Calculated properties

| crystal | space group | system | functional | result | experiment |
|---|---|---|---|---|---|
| hexagonal close-packed aluminium | - | biaxially strained by +1% in the (0001) plane | EAM (force field) | V/N 17.3 Å3/atom | unstrained Al (Fm-3m): volume = 16.41 Å³/atom (diffraction) |
| Sb₂SeTe₂ | R3m, No. 160 | - | PBE+D3(BJ) | GH 26.28 GPa; polycrystalline Young's modulus (Hill) 65.24 GPa; stiffness matrix element C11 85.32 GPa; stiffness matrix element C12 22.87 GPa; stiffness matrix element C13 28.88 GPa | - |
| WNbZr₂C₄ | C2/m, No. 12 | ε_[100] = -1.2%, uniaxial | DFT (PBEsol) | density of states within about 0.2 eV of the Fermi energy 0.340 states/eV per atom; strain energy Es 2.390 meV atom⁻¹; longitudinal stress in uniaxial tension (+) or compression (−) -5.291 GPa | - |
| strontium aluminum tantalate (Sr₂AlTaO₆) | P4/mmm, No. 123 | using the Ba₂AlTaO₆ cell parameters | DFT (PBEsol) | stiffness matrix element C33 213.5 GPa; stiffness matrix element C44 99.92 GPa; νH 0.211; longitudinal acoustic velocity (polycrystalline average) 6.590 km s⁻¹; polycrystalline transverse sound velocity 3.988 km s⁻¹; Debye temperature from elastic wave velocities 562.4 K | - |
| MgFe2O4 | I41/amd | +2.4% biaxial strain in the (100) plane | r2SCAN meta-GGA | calculated Eg (direct) 0.738 eV | - |
| calcite-type titanium(III) borate | - | - | r2SCAN meta-GGA | density of states within about 0.2 eV of the Fermi energy 0.587 states/eV per atom; spin polarization near the Fermi level 100 %; largest atomic spin magnetic moment 0.920 Bohr magnetons | - |
| SnGeS₃Se | P1, No. 1 | - | HSE06@PBE | calculated Eg (direct) 2.882 eV | - |
| GeSi₃ | Pmn2₁, No. 31 | +3% (010) biaxial strain, out-of-plane dimension fixed | Tersoff (force field) | lowest zone-centre optic mode frequency (negative when imaginary) 133.4 cm⁻¹ | - |
| 4H-gallium(II) selenide | - | uniaxial ε_[112̄0] = +1%, ε⊥ = 0 | rev-vdW-DF2 | effective mass of electrons 0.09 m_0 | unstrained GaSe (phase not stated): electron mass = 0.5 m_e (in the basal plane, indirect-gap conduction band minimum) |
| SnSi₂O₆ | C2, No. 5 | biaxially strained by -1.6% in the (001) plane | DFT (PBEsol) | first-shell Si bond distance (max.) 1.639 Å; out-of-plane strain ε⊥ for the (001) orientation 0.669 % | - |
| SnSiO₄ | P2₁, No. 4 | ε_[001] = +1.5%, uniaxial | HSE06@PBE | calculated electronic band gap 4.94 eV | - |
| Co₆MgGe₃Si₃ | P6̄m2, No. 187 | biaxially strained by -1.2% in the (0001) plane | DFT (PBE) | cell length a 4.935 Å; unit-cell parameter c 7.571 Å; volumetric mass density 7.073 g/cm3; average distance from each atom to its closest neighbor 2.380 Å; d_min(Ge–first shell) 2.407 Å; first-shell Ge bond distance (max.) 2.566 Å | - |
| Bi₂AuSb₂ | Aea2, No. 41 | - | RPBE | calculated electronic band gap 0.00 eV | - |
| zinc telluride (ZnTe) | F4̄3m, No. 216 | biaxially strained by +0.8% in the (001) plane | rSCAN | calculated electronic band gap 1.73 eV | unstrained ZnTe (F-43m): band gap = 2.26 eV (298 K) |
| HfTiNbN3 | I4mm | - | DFT (PBE) | cell length a 3.119 Å; unit-cell parameter c 13.35 Å; volumetric mass density 9.238 g/cm3; average distance from each atom to its closest neighbor 2.146 Å | - |
| MoHfNa₂O₆ | R3, No. 146 | ε_[11̄00] = +0.5%, uniaxial | DFT (PBEsol) | V/N 11.9 Å3/atom | - |